crystal	symmetry	case	measured	method	remark	result
MgTiNi₂Bi₂	R3m	+2% biaxial strain in the (0001) plane	-	PBEsol	-	mean atomic volume 19 Å^3/atom
MoCoNi2	F-43m	-	-	LDA	-	magnetic moment per atom 0.0 Bohr magnetons per atom
GaTe	-	two-dimensional structure	-	PBE	-	calculated minimum direct band gap 2.037 eV
cubic PdSe₂	-	-1.5% biaxial strain in the (110) plane	unstrained PdSe2 (Pbca): volume = 21.20 Å³/atom (diffraction)	LDA	-	mean atomic volume 19 Å^3/atom
BiScO3	P4mm	-	-	PBEsol	doubtful: it includes the strain energy of another functional's geometry	E_form -2.3 eV per atom
PdSi	P6₃/mmc	-	PdSi (B31, Pnma): band gap = 0 eV (a metal, no gap)	LDA	-	calculated energy band gap 0.0 eV
RuNiGe2	P21	+1.5% biaxial strain in the (010) plane, other dimensions held	-	PBE	-	mean nearest-neighbour (NN) spacing 2.457 Å; distance from ruthenium to the closest atom in its first coordination shell 2.475 Å; distance from Ru to its farthest first-shell neighbor 3.062 Å
MgPbO2	P4/nmm	-	-	r²SCAN+rVV10	-	mean atomic volume 18 Å^3/atom
Ga3AlAs4	Pm	+2% biaxial strain in the (001) plane, other dimensions held	-	PBEsol	-	average in-plane stress (tensile positive) 3.237 GPa
Li₂AgP	P6₃/mmc	at 3 GPa	-	MACE-MPA-0 (machine-learned potential)	-	mean atomic volume 15 Å^3/atom
Pb2SbBr	P3m1	-	-	r2SCAN	-	harmonic average of the effective mass of holes over crystal directions 0.810 m₀
LiSr₂CoN₂	P4₂/mnm	spins alternating (001) planes	LiSr2CoN2 (P42/mnm): a = 5.424, c = 7.307 Å (single crystal, 293 K, single-crystal X-ray diffraction)	PBE	-	unit cell dimension a 5.401 Å; cell parameter along the c axis 7.372 Å; crystallographic density Dx 4.157 g cm⁻³; mean nearest-neighbour (NN) spacing 2.121 Å
Hf₂ZrGeO₈	P2	-	-	r2SCAN	-	E_form -3.3 eV per atom
Co6Ag	P-3m1	-	-	PBEsol	-	magnetic moment per atom 1.4 Bohr magnetons per atom
KLaMoO₄	P4/nmm	-	-	HSE06	-	largest on-site spin moment 0.672 μB
KPbVO4	Pnma	-	-	PBE+U	-	E_form -2.2 eV per atom
La₂FeAlO₆	R3̄	-	-	PBE+U	-	largest on-site spin moment 4.179 μB
Sn₄PbGe₃	P3m1	-	-	AM05	doubtful: it includes the strain energy of another functional's geometry	E_form 0.1 eV per atom
Pb₂SnHgTe₄	P4/mmm	-	-	PBE	-	calculated energy band gap 0.0 eV
Ba₂S₃	I4₁md	+1.5% uniaxial strain along [001]	-	PBEsol	-	harmonic average of the effective mass of holes over crystal directions 1.200 m₀; ΔE vs. the undeformed cell 1.059 meV atom⁻¹; σ (uniaxial, tension positive) 0.835 GPa
LaTiO₃	P3̄m1	-	LaTiO3 (phase not stated): saturation moment per atom = 0.0014 μB (polycrystal, 4.2 K, weak ferromagnet, approximate value)	r2SCAN	-	magnetic moment per atom 0.0 Bohr magnetons per atom
Ruddlesden–Popper Li₂SrNb₂O₇	I4/mmm	+1.5% biaxial strain in the (001) plane	-	PBEsol	-	lattice strain perpendicular to the (001) planes -1.995 %
Ba₂HgZnO₄	P2	+1.5% biaxial strain in the (100) plane	-	PBE	-	distance from Ba to its farthest first-shell neighbor 2.792 Å; lattice strain perpendicular to the (100) planes -1.556 %
Pt₅InAs	P4/mmm	on the lattice of Pt5InSi	-	PBE	-	mean nearest-neighbour (NN) spacing 2.603 Å; average distance from the As site to its 8 nearest neighbors 2.514 Å